| Crystal | Space group | Case | Method | Remark | Result | expt. |
|---|---|---|---|---|---|---|
| rock-salt ZnO | Fm-3m | +1.6% biaxial strain in the (001) plane, other dimensions held | PBE+D3(BJ) | - | direction-averaged hole mass m_h (harmonic mean) 0.774 mₑ; energy relative to the unstrained structure 5.657 meV/atom; average in-plane normal stress (+ tensile, − compressive) 5.433 GPa | unstrained ZnO (wurtzite, P63mc): hole mass = 0.59 m_e (single value) |
| ScCu2InO4 | #12 | uniaxial strain ε = -0.75% along [001] | r²SCAN | doubtful | direction-averaged hole mass m_h (harmonic mean) 3.514 mₑ | - |
| Y2InGaO6 | P-6m2 | on the lattice of Sc2InGaO6 | PBEsol | - | direction-averaged hole mass m_h (harmonic mean) 1.205 mₑ | - |
| MgS | #225 | in the MgSe lattice | GLLB-SC | - | direction-averaged hole mass m_h (harmonic mean) 0.603 mₑ | - |
| Ge2Si | #44 | P = 8 GPa | PBEsol | - | direction-averaged hole mass m_h (harmonic mean) 0.147 mₑ | - |
| Cu3TaAs2I2 | #35 | (010) biaxial strain, ε = -0.75% | PBEsol | - | direction-averaged hole mass m_h (harmonic mean) 0.414 mₑ; energy relative to the unstrained structure 0.757 meV/atom; average in-plane normal stress (+ tensile, − compressive) -0.620 GPa | - |
| Zn3P2O8 | #15 | - | PBEsol | doubtful | direction-averaged hole mass m_h (harmonic mean) 3.402 mₑ | - |
| LiCrO2 | #12 | - | PBEsol | - | direction-averaged hole mass m_h (harmonic mean) 2.191 mₑ; largest local spin magnetic moment μ_spin 2.231 Bohr magnetons | LiCrO2 (R-3m): ordered moment = 2.68 μB (for Cr, neutron diffraction) |
| Mg2SiO4 | #227 | (001) biaxial strain, ε = -1% | PBEsol | doubtful | direction-averaged hole mass m_h (harmonic mean) 8.170 mₑ | - |
| ScNbO4 | Cmmm | - | LAK | - | direction-averaged hole mass m_h (harmonic mean) 2.155 mₑ | - |
| Mg2HgTe3 | #119 | - | revPBE | - | direction-averaged hole mass m_h (harmonic mean) 0.288 mₑ | - |
| ordered AlSe0.5S0.5 | #31 | - | PBE | - | direction-averaged hole mass m_h (harmonic mean) 1.047 mₑ | - |
| TiSi3O8 | #156 | +4.5% biaxial (10-10) strain at constant perpendicular cell length | GLLB-SC | - | direction-averaged hole mass m_h (harmonic mean) 1.819 mₑ | - |
| CdRh2O4 spinel | - | in the ZnRh2O4 lattice | PBEsol | - | direction-averaged hole mass m_h (harmonic mean) 2.206 mₑ | - |
| hexagonal La2O3 | P-3m1 | -1% uniaxial strain along [1-100] | r2SCAN+D3(BJ)-ATM | doubtful | direction-averaged hole mass m_h (harmonic mean) 1.671 mₑ | - |
| Y2ScAlO6 | #123 | - | PBEsol | doubtful | direction-averaged hole mass m_h (harmonic mean) 0.696 mₑ | - |